First-principles data

According to WC, Na3LiTe2 [P-4m2] has a computed electronic band gap of 2.1 eV.
At the DD-PBE0 level, Ga2Al2Te3Se3 [Cm] shows a computed electronic band gap of 1.4 eV.
At the optB88-vdW level, MgCd2BeSSe3 [Pm] shows a computed electronic band gap of 1.0 eV.
At the DFT (LDA) level, GaAlSe2 [P-6m2] shows a computed electronic band gap of 0.9 eV.
According to DFT (r2SCAN), TiTaCSi [Pmm2] (in the TiVCSi lattice) has a computed electronic band gap of 0.0 eV.
According to B3LYP, CsAgMgTe2 [I-4m2] (uniaxial [100] strain of +3%, laterally clamped) has a computed electronic band gap of 2.8 eV.
According to r²SCAN+D3(BJ), CdGa2O4 [Fd-3m] (on the lattice of ZnGa2O4) has a computed electronic band gap of 3.0 eV. In the lab, unstrained CdGa2O4 (Fd-3m) shows a band gap of 3.5 eV (powder, diffuse reflectance).
At the hybrid DFT (HSE06) level, Ag2In2Se3Te [C2] shows a computed electronic band gap of 0.9 eV.